1. orthorhombic TaPt2 (010) surface [Immm, #71], slab thickness = 9.8 Å: GGA-PBEsol DOS within ~0.2 eV of E_F 0.781 states/eV per atom
2. tetragonal YbFe2Ge2 (100) surface [I4/mmm, #139], slab thickness = 5.8 Å: HISS calculated E_gap 0.00 eV [experiment: bulk YbFe2Ge2 (I4/mmm): band gap = 0 eV (a metal, no gap)]
3. tetragonal CaRhSiN (100) surface [P4/nmm, #129], slab thickness = 5.8 Å: r2SCAN+D3(BJ) surface energy σ 1.80 J/m2
4. tetragonal Ti4RhPd [P4/mmm, #123]: rev-vdW-DF2 DOS within ~0.4 eV of E_F 0.746 states/eV per atom
5. rhombohedral Al3GaSbAs3 [R3m, #160]: r2SCAN meta-GGA cell volume per atom 24.4 Å³/atom
6. V2Al3 [C2/m]: r2SCAN meta-GGA DOS within ~0.4 eV of E_F 0.410 states/eV per atom
7. ZrPd2In, film, in (110) orientation,, t ≈ 7 Å, outermost In atoms replaced with Ga: HSE06 hybrid DFT calculated E_gap 0.00 eV
8. monoclinic V4W5 [C2/m, #12]: HSE06 hybrid DFT DOS within ~0.2 eV of E_F 0.584 states/eV per atom
9. tetragonal Ti2Ir2Au [P4/mbm, #127], neutral Ir interstitial (Ir_i), 30-atom supercell: r2SCAN meta-GGA maximum change in position of a host atom 1.743 angstrom
10. tetragonal In5N2P2Sb [I-4m2, #119]: PET-OMAD-S (machine-learned potential) cell volume per atom 22.5 Å³/atom
11. BaSr2Ag12 [Fmmm]: MACE-MPA-0 (machine-learned potential) cell volume per atom 24.8 Å³/atom
12. hexagonal Ba2Au6Ge3 (10-10) surface [P-62m, #189], slab thickness = 6.8 Å: r2SCAN+SOC DOS within ~0.2 eV of E_F 0.657 states/eV per atom
13. tetragonal In2Ga5Sb7 [I-4m2, #119]: HISS calculated largest E_g near the Fermi energy 0.777 eV, calculated gap between the highest occupied and lowest unoccupied levels 0.777 eV
14. cubic Cs2KIrF6 (110) surface [Fm-3m, #225], slab thickness = 9.6 Å: GGA-PBEsol electron affinity χ 1.90 eV
15. Li2AlBS4 [I-4], Ge substituting for B, 1 in 8: AM05 cell spin magnetic moment 0.997 μ_B, maximum site-projected spin moment 0.206 μ_B
16. orthorhombic Nb2WMoSi8 [Cmm2, #35], neutral W on the Si site (W_Si) (next to 1 Mo, 4 Nb and 5 Si), 36-atom cell, chemical potentials of the pure elements: GGA-PBEsol E_form 2.96 eV